First-principles data

We ran EAM (force field) on FePd2Cu (space group P4/mmm) (+1.5% uniaxial strain along [001]) and found that its volume per atom is 13.4 Å^3/atom. When Ca1 Cd1 O2 (space group Pnma) is calculated with r²SCAN, the static k value is 18.2. We ran r²SCAN on In1 Ti5 (space group P-6m2) (under 10 GPa pressure) (remark: without LO-TO splitting) and found that its maximum zone-center phonon frequency (no LO-TO splitting) is 294 cm⁻¹. We ran TM on Co1 Cu1 Hf1 Si2 (space group I-4m2) and found that its volume per atom is 13.4 Å^3/atom. We ran HSE on ordered Hg0.5Zn0.5Te (space group P3m1) and found that its lowest ω_opt(Γ) (< 0 if imaginary) is 20.63 cm⁻¹. When H2 Pt1 Sr1 (space group R-3m) is calculated with HSE, the calculated lowest direct band-gap energy E_dir is 1.849 eV. We ran HSE06+D3(BJ) on ordered Hf0.2Zr0.8S0.6Se1.4 (space group P3m1) and found that its volume per atom is 23.0 Å^3/atom. We ran r²SCAN on Ca1 Rh1 Zn1 (space group Imma) and found that its formation energy from the elements is -0.51 eV atom⁻¹. We ran B3LYP on ordered Ga0.25Al0.75N (space group P-43m) (ε_biax = +1.5% in the (111) plane, all other strains zero) and found that its calculated lowest direct band-gap energy E_dir is 5.027 eV. Experiment gives Ga0.25Al0.75N (alloy, wurtzite, P63mc) a band gap of 5.25 eV (film, 300 K, deep-UV photoluminescence). We ran r²SCAN on C1 N1 Nb2 W2 (space group I-4m2) and found that its ρ0λ along c is 15.19 10⁻¹⁶ Ω m². When Al1 As1 Ga2 P2 (space group P3m1) (+1.2% isotropic strain within the (0001) plane) is calculated with r2SCAN+D3(BJ), the volume per atom is 21.4 Å^3/atom. We ran r²SCAN on strontium tungstate (space group I41/a) (lattice fixed to that of BaWO4) and found that its lowest ω_opt(Γ) (< 0 if imaginary) is 67.53 cm⁻¹, its mean high-frequency relative permittivity is 3.053, its mean long-wavelength refractive index is 1.747 and its Δn (ne − no) is 0.000. When unstrained SrWO4 (scheelite, I41/a) is measured, the refractive index is 1.8853 (single crystal, at 589.3 nm, along c, minimum deviation prism). We ran rev-vdW-DF2 on Li1 Ta2 (space group P21/m) (lattice fixed to that of Ta2Cu) and found that its calculated bandgap energy is 0.00 eV. We ran r²SCAN on ordered In0.5Al0.5Sb0.75As0.25 (space group R3m) and found that its mass per unit volume is 4.921 g/cm3, its mean nearest-neighbour (NN) spacing is 2.636 Å, its cell parameter a is 4.424 Å, its lattice constant c is 43.23 Å and its mean distance d_avg of the 4 nearest atoms from the Sb site is 2.733 Å. We ran PET-OMat-S (machine-learned potential) on Ag2 Rh1 Ti1 (space group I4/mmm) (under 3 GPa pressure) (remark: without LO-TO splitting) and found that its maximum zone-center phonon frequency (no LO-TO splitting) is 229 cm⁻¹. We ran revTPSS on ordered Rb0.5K0.5ZnP (space group P-3m1) and found that its formation energy from the elements is -0.39 eV atom⁻¹.